Computed values

Compound	Space group	System	Theory	Remark	Result	measured
AlP	Imm2	neutral P monovacancy (VP), under -1% of biaxial strain in the (110) plane, 32-atom cell	DFT (PBEsol)	-	calculated width of the largest electronic gap close to E_F 1.081 eV; calculated energy gap between occupied and unoccupied states 0.000 eV	undoped AlP (zincblende, F-43m): band gap 2.45 eV (298 K, indirect)
MgGa2GeN4	I-4	neutral Mg monovacancy (VMg), 32-atom cell	HSE06@PBE	-	calculated width of the largest electronic gap close to E_F 0.948 eV; calculated energy gap between occupied and unoccupied states 0.887 eV; net spin magnetisation per cell 2 μ_B; largest local spin magnetic moment μ_spin 0.178 μ_B	-
YScGaN3	P3m1	Ca substituting for Sc, 1 in 4	DFT (PBEsol)	-	calculated width of the largest electronic gap close to E_F 0.840 eV; calculated energy gap between occupied and unoccupied states 0.000 eV	-
SrSi6N8	Imm2	-	r2SCAN meta-GGA	-	calculated width of the largest electronic gap close to E_F 3.710 eV; calculated energy gap between occupied and unoccupied states 3.710 eV	band gap 3.6 eV (powder, diffuse reflectance edge)
ordered AlP0.75Sb0.25	R3m	-	HSE06 hybrid DFT	-	calculated width of the largest electronic gap close to E_F 0.785 eV; calculated energy gap between occupied and unoccupied states 0.785 eV	-
Mg3CTe	Pm-3m	neutral H at an interstitial site (H_i), 35-atom cell	DFT (PBE)	-	calculated width of the largest electronic gap close to E_F 0.809 eV; calculated energy gap between occupied and unoccupied states 0.000 eV	-
SbI3Cl8	P-1	Se-for-I substitution (SeI) (next to 2 I), 16.7% Se	r2SCAN+D4	-	calculated width of the largest electronic gap close to E_F 0.597 eV; calculated energy gap between occupied and unoccupied states 0.340 eV	-
Y2InN3	P-3m1	neutral Y-on-In antisite (YIn), 24-atom cell	DFT (PBEsol)	-	calculated width of the largest electronic gap close to E_F 0.917 eV; calculated energy gap between occupied and unoccupied states 0.917 eV	-
Mg2SiO4	Fd-3m	-	HSE06@PBE	-	calculated width of the largest electronic gap close to E_F 7.063 eV; calculated energy gap between occupied and unoccupied states 7.063 eV	Mg2SiO4 (forsterite, Pnma): band gap 8.4 eV (single crystal)
ordered Ga0.25Al0.75N	P3m1	O-for-N substitution (ON) (site 1 of 4), 1 in 16	revPBE	-	calculated width of the largest electronic gap close to E_F 3.078 eV; calculated energy gap between occupied and unoccupied states 0.000 eV	Ga0.25Al0.75N (alloy, wurtzite, P63mc): band gap 5.25 eV (film, 300 K, deep-UV photoluminescence)
CdZnTe2	P-4m2	-	DFT (PBE)	-	calculated width of the largest electronic gap close to E_F 1.051 eV; calculated energy gap between occupied and unoccupied states 1.051 eV	-
SrCa2F6	I4/mmm	-	HSE06+D3(BJ)-ATM	-	calculated width of the largest electronic gap close to E_F 9.158 eV; calculated energy gap between occupied and unoccupied states 9.158 eV	-
ordered Si2.5Ge0.5N4	Pm	-	DFT (PBEsol)	-	calculated width of the largest electronic gap close to E_F 3.925 eV; calculated energy gap between occupied and unoccupied states 3.925 eV	-
SnPb4S3Te2	Cm	-	r2SCAN meta-GGA	-	calculated width of the largest electronic gap close to E_F 0.561 eV; calculated energy gap between occupied and unoccupied states 0.561 eV	-
21R-SiC	R3m	N substituting for C (site 4 of 7), 14.3% N	DFT (PBEsol)	-	calculated width of the largest electronic gap close to E_F 0.904 eV; calculated energy gap between occupied and unoccupied states 0.000 eV	undoped SiC (21R, R3m): band gap 2.86 eV (4.2 K, indirect, exciton gap (exciton binding energy not added))
Ga2Al4PAs5	P3m1	neutral Al vacancy (site 4 of 4), 36-atom cell	revPBE	-	calculated width of the largest electronic gap close to E_F 0.762 eV; calculated energy gap between occupied and unoccupied states 0.000 eV	-
Cd3Zn3S5Se	P3m1	neutral Cd monovacancy (VCd) (site 2 of 3), 36-atom cell	HSE06 hybrid DFT	doubtful: the moment doesn't fit the electron count, so bands are partly filled on this k-mesh	calculated width of the largest electronic gap close to E_F 1.978 eV; calculated energy gap between occupied and unoccupied states 0.000 eV; net spin magnetisation per cell 0.502 μ_B; largest local spin magnetic moment μ_spin 0.123 μ_B	-
ordered Sn0.5Si0.5O2	Cmmm	Cl-for-O substitution (ClO) (next to 1 Si), under +0.8% of biaxial strain in the (001) plane ({001} on the underlying tetragonal axes), 1 in 16	DFT (PBEsol)	-	calculated width of the largest electronic gap close to E_F 0.833 eV; calculated energy gap between occupied and unoccupied states 0.000 eV	-
GaAl6N7	R3m	Hg-for-Al substitution (HgAl) (site 4 of 6), 16.7% Hg	DFT-LDA	-	calculated width of the largest electronic gap close to E_F 0.484 eV; calculated energy gap between occupied and unoccupied states 0.000 eV	-
WMo3S4Se4	Pm	-	rev-vdW-DF2	-	calculated width of the largest electronic gap close to E_F 0.750 eV; calculated energy gap between occupied and unoccupied states 0.750 eV	-
BiSbSe2Te	Cm	-	PBE0@PBE	-	calculated width of the largest electronic gap close to E_F 1.507 eV; calculated energy gap between occupied and unoccupied states 1.507 eV	BiSbSe2Te (phase not stated): band gap 0.3 eV (single crystal, approximate, bulk gap of topological insulator)
ordered Cd0.5Hg0.5S	Cm	Cl-for-S substitution (ClS) (site 1 of 6), 16.7% Cl	r2SCAN meta-GGA	-	calculated width of the largest electronic gap close to E_F 0.236 eV; calculated energy gap between occupied and unoccupied states 0.000 eV	-
SbSI	Pnma	-	HSE06@PBE	-	calculated width of the largest electronic gap close to E_F 2.243 eV; calculated energy gap between occupied and unoccupied states 2.243 eV	band gap 1.9 eV (powder, room-temperature diffuse reflectance)
AlTaO4	P2/c	Mo-for-Ta substitution (MoTa), 1 in 4	DFT (PBEsol)	-	calculated width of the largest electronic gap close to E_F 2.217 eV; calculated energy gap between occupied and unoccupied states 0.121 eV	-